First-principles data

Task: estimate the r2SCAN+rVV10 result for C2H7NO3S [P21/c].
Answer: electron density-of-states effective mass 1.2 mₑ, 300 K effective density of conduction-band states NC 3.4e+19 cm^-3, energy separation to the next conduction band 0.18 eV, hole effective mass 17 mₑ, effective hole mass for density of states calculations 20 mₑ and valence-band effective DOS at room temperature 2.2e+21 cm^-3

Q: What does r²SCAN give for AgMgF₆ [P-31c]?
A: The electron density-of-states effective mass is 17 mₑ, the 300 K effective density of conduction-band states NC is 1.8e+21 cm^-3, the energy offset of the next same-spin conduction band is 0.30 eV, the hole effective mass is 26 mₑ, the effective hole mass for density of states calculations is 15 mₑ and the valence-band effective DOS at room temperature is 1.5e+21 cm^-3.

Q: What does r²SCAN give for wurtzite zinc sulfide [P6₃mc]?
A: The electron density-of-states effective mass is 0.20 mₑ, the 300 K effective density of conduction-band states NC is 2.3e+18 cm^-3, the energy separation to the next conduction band is 0.74 eV, the hole effective mass is 1.1 mₑ, the effective hole mass for density of states calculations is 1.7 mₑ and the valence-band effective DOS at room temperature is 5.7e+19 cm^-3.
Experiment gives it a hole mass of 1.4 m_e (along c, top).

Task: estimate the r2SCAN+U result for MgMoF₅ [P2₁/c].
Answer: electron density-of-states effective mass 3.2 mₑ, 300 K effective density of conduction-band states NC 1.4e+20 cm^-3, energy offset of the next same-spin conduction band 0.00 eV, energy separation to the opposite-spin conduction band minimum 0.47 eV, hole effective mass 21 mₑ and effective hole mass for density of states calculations 12 mₑ

Task: estimate the r2SCAN+rVV10 result for Cs2K2TiO4 [I-42m].
Answer: electron density-of-states effective mass 0.57 mₑ, 300 K effective density of conduction-band states NC 1.1e+19 cm^-3, energy separation to the next conduction band 1.34 eV, hole effective mass 7.2 mₑ, effective hole mass for density of states calculations 8.9 mₑ and valence-band effective DOS at room temperature 6.7e+20 cm^-3

Task: estimate the r2SCAN+rVV10 result for CsK₂InBr₄ [P2/m].
Answer: electron density-of-states effective mass 0.70 mₑ, 300 K effective density of conduction-band states NC 1.5e+19 cm^-3, energy separation to the next conduction band 0.83 eV, hole effective mass 3.4 mₑ, effective hole mass for density of states calculations 5.9 mₑ and valence-band effective DOS at room temperature 3.6e+20 cm^-3

Q: What does r2SCAN+U give for PbMn₃(CO₃)₄ [R32]?
A: The electron density-of-states effective mass is 4.4 mₑ, the 300 K effective density of conduction-band states NC is 2.3e+20 cm^-3, the energy offset of the next same-spin conduction band is 0.00 eV, the hole effective mass is 4.9 mₑ, the effective hole mass for density of states calculations is 5.6 mₑ and the valence-band effective DOS at room temperature is 3.3e+20 cm^-3.

Q: What does r²SCAN give for Li2BaBe4O6 [P4/ncc]?
A: The electron density-of-states effective mass is 2.6 mₑ, the 300 K effective density of conduction-band states NC is 1e+20 cm^-3, the energy separation to the next conduction band is 0.00 eV, the hole effective mass is 3.3 mₑ, the effective hole mass for density of states calculations is 7.6 mₑ and the valence-band effective DOS at room temperature is 5.3e+20 cm^-3.

Q: What does r²SCAN give for La2UN4 [Pbam]?
A: The electron density-of-states effective mass is 5.1 mₑ, the 300 K effective density of conduction-band states NC is 2.9e+20 cm^-3, the energy separation to the next conduction band is 0.00 eV, the hole effective mass is 1.8 mₑ, the effective hole mass for density of states calculations is 3.8 mₑ and the valence-band effective DOS at room temperature is 1.9e+20 cm^-3.

Q: What does r²SCAN give for La4Zn3O9 [Pnma]?
A: The electron density-of-states effective mass is 1.2 mₑ, the 300 K effective density of conduction-band states NC is 3.1e+19 cm^-3, the energy separation to the next conduction band is 0.00 eV, the hole effective mass is 0.79 mₑ, the effective hole mass for density of states calculations is 2.1 mₑ and the valence-band effective DOS at room temperature is 7.7e+19 cm^-3.

Task: estimate the r²SCAN result for Na₃Mg₂US₆ [C2/m].
Answer: electron density-of-states effective mass 17 mₑ, 300 K effective density of conduction-band states NC 1.8e+21 cm^-3, energy offset of the next same-spin conduction band 0.00 eV, effective hole mass for density of states calculations 28 mₑ, valence-band effective DOS at room temperature 3.7e+21 cm^-3 and energy separation to the next valence band of the same spin 0.61 eV

Q: What does r²SCAN give for RaLuF₅ [C2/c]?
A: The electron density-of-states effective mass is 0.46 mₑ, the 300 K effective density of conduction-band states NC is 7.7e+18 cm^-3, the energy separation to the next conduction band is 1.11 eV, the hole effective mass is 30 mₑ, the effective hole mass for density of states calculations is 23 mₑ and the valence-band effective DOS at room temperature is 2.9e+21 cm^-3.

Task: estimate the r2SCAN+rVV10 result for Fr2KLaI6 [Fm-3m].
Answer: electron density-of-states effective mass 23 mₑ, 300 K effective density of conduction-band states NC 2.7e+21 cm^-3, energy separation to the next conduction band 0.04 eV, hole effective mass 1.7 mₑ, effective hole mass for density of states calculations 6.5 mₑ and valence-band effective DOS at room temperature 4.2e+20 cm^-3

Task: estimate the r2SCAN+rVV10 result for C22H36N4O12 [P-1].
Answer: electron density-of-states effective mass 6.5 mₑ, 300 K effective density of conduction-band states NC 4.2e+20 cm^-3, energy separation to the next conduction band 0.35 eV, hole effective mass 7.6 mₑ, effective hole mass for density of states calculations 8.7 mₑ and valence-band effective DOS at room temperature 6.4e+20 cm^-3

Task: estimate the r2SCAN+rVV10 result for Cs₂CdZnCl₆ [Fm-3m].
Answer: electron density-of-states effective mass 0.26 mₑ, 300 K effective density of conduction-band states NC 3.4e+18 cm^-3, energy separation to the next conduction band 4.24 eV, hole effective mass 1.2 mₑ, effective hole mass for density of states calculations 5.9 mₑ and valence-band effective DOS at room temperature 3.6e+20 cm^-3

Task: estimate the r2SCAN+rVV10 result for Fr2LiLaI6 [Fm-3m].
Answer: electron density-of-states effective mass 26 mₑ, 300 K effective density of conduction-band states NC 3.3e+21 cm^-3, energy separation to the next conduction band 0.03 eV, hole effective mass 1.2 mₑ, effective hole mass for density of states calculations 5.2 mₑ and valence-band effective DOS at room temperature 3e+20 cm^-3